DFT (r2SCAN) run on Mg2Hg2ZnTe5 (I-4m2), +2% biaxial strain in the (001) plane, other dimensions held finished: calculated smallest direct gap = 0.796 eV
MACE-MPA-0 (machine-learned potential) run on AgRuNi2C (P4/mmm), on the lattice of MgRuNi2C finished: elastic constant C44 = 48.60 GPa, Poisson's ratio νH in the Hill approximation = 0.340, polycrystalline longitudinal elastic wave velocity vl = 5.612 km/s, transverse elastic wave velocity in the polycrystal = 2.765 km/s, ΘD (elastic) = 406.5 K
DFT (PBEsol) run on Nb₃W₂ (I4/mmm) (remark: without LO-TO splitting) finished: highest Γ-point phonon frequency = 249 cm-1
LDA+SOC run on In₂SeS, ultrathin sheet (remark: doubtful) finished: valence band maximum below the vacuum level = 6.20 eV
MACE-MPA-0 (machine-learned potential) run on V₅Mn₆Si (Cmmm) finished: bulk elastic modulus = 239 GPa
mBEEF run on Pt2Cu2Zn (R-3m) finished: calculated energy gap = 0.00 eV
M05 run on GaBr₂I (P6₃/mmc) finished: calculated energy gap = 3.57 eV
WC run on La2MoO6 (I-42m) finished: volume = 16.3 A^3/atom; vs expt.: volume 14.85 Å³/atom (diffraction)
DFT (r2SCAN) run on SrZrSbPO₈ (Cm) finished: formation energy per atom = -2.61 eV atom⁻¹
TASK run on M-GdTaO₄ finished: net magnetization = 1.17 Bohr magnetons per atom; vs expt.: saturation moment per atom 1.147 μB (powder, saturating magnetisation at 2 K and 9 T)
DFT (PBEsol) run on In₆CN₂ (C2/m), on the lattice of Sc6CN2 finished: density of states N(E) averaged over approximately EF ± 0.2 eV = 0.271 states/eV per atom
HLE16 run on Pb₂Ti₃O₈ (C2/m) finished: orientationally averaged effective hole mass (harmonic average) = 0.781 m_e
rev-vdW-DF2 run on In₃GaSe₃S (R3m), +1.2% shear strain between [11-20] and [0001] (remark: doubtful: the gap is so narrow that the bands may be inverted) finished: CBM effective mass = 0.06 m_e
hybrid DFT (HSE06) run on Cd₅HgS₃TeSe₂ (Cm) finished: volume = 28.3 A^3/atom
hybrid DFT (HSE06) run on Ca₄FeNi₂C₅ (C2/m) (remark: not the ground state) finished: net magnetization = 0.23 Bohr magnetons per atom
DFT (LDA) run on Sr₂ScAgO₆ (Fm3̄m) (remark: doubtful) finished: orientationally averaged effective hole mass (harmonic average) = 1.240 m_e
DFT (r2SCAN) run on TaTi₂O₆ (P312) finished: formation energy per atom = -3.16 eV atom⁻¹
hybrid DFT (HSE06) run on CoAg₂AuIn₂ (P4̄m2) finished: density of states N(E) averaged over approximately EF ± 0.2 eV = 0.281 states/eV per atom
DFT (PBEsol) run on Cd3HgS4 (Pm-3m) finished: volume = 19.8 A^3/atom
BLYP run on Cr₂FeGa (F4̄3m) (remark: doubtful) finished: net magnetization = 0.24 Bohr magnetons per atom
MACE-MPA-0 (machine-learned potential) run on Cs2TaOCl5 (I4mm) finished: volume = 32.7 A^3/atom
PET-OMat-S (machine-learned potential) run on Y5ScSb6 (C2/m), +1.5% biaxial strain in the (001) plane finished: volume = 29.6 A^3/atom
DFT (r2SCAN) run on Ta₃Ru₄Cu (Pmmm) finished: first-shell Ta bond distance (max.) = 3.232 Å
vdW-DF3-opt1 run on Cu₂HgGeSeTe₃ (Cm) (remark: doubtful: it includes the strain energy of another functional's geometry) finished: formation energy per atom = -0.08 eV atom⁻¹